formula & space group & system & experimental value & theory & remark & volume per atom [Å^3/atom] \\
\hline
Fe$_{2}$Co$_{3}$Cu$_{3}$ & P4mm & (001) biaxial strain, ε = +1.2% & - & SevenNet-0 (machine-learned potential) & - & 11.5 \\
K$_{2}$MnS$_{2}$ & Ibam & uniaxial [100] strain of +1.6% & unstrained K2MnS2 (Ibam): volume 27.06 Å³/atom (diffraction) & MACE-MPA-0+D3(BJ) (machine-learned potential) & - & 26.9 \\
NaSbSe$_{2}$ & R$\bar{3}$m & - & - & DFT-PBE & - & 26.5 \\
YBiTeSe & R3m & - & - & DFT (LDA) & - & 28.8 \\
epsilon-GaTe & P$\bar{6}$m2 & - & GaTe (C2/m): volume 29.94 Å³/atom (diffraction) & rev-vdW-DF2 & - & 30.7 \\
Mg$_{3}$ZnO$_{4}$ & R$\bar{3}$m & - & - & DFT (LDA) & - & 9.3 \\
rhombohedral Mg2AsBr & R-3m, no. 166 & -1% equibiaxial strain in (10-10) & - & DFT (LDA) & - & 21.8 \\
LiIr$_{2}$Sn & Fm$\bar{3}$m & - & - & DFT (LDA) & - & 14.4 \\
FeNbO$_{4}$ & Cmmm & - & FeNbO4 (P2/c): volume 10.82 Å³/atom (diffraction) & DFT-PBEsol & not the ground state & 11.0 \\
AlB$_{7}$N$_{8}$ & P$\bar{6}$m2 & at 3 GPa & - & PBE+D3 & - & 9.3 \\
ideal beta-cristobalite SiO$_{2}$ & - & - & volume 15.04 Å³/atom (diffraction) & DFT-PBEsol & - & 17.0 \\
MnS2 & Fd-3m & - & MnS2 (Pa-3): volume 18.76 Å³/atom (diffraction) & MACE-MPA-0 (machine-learned potential) & - & 18.8 \\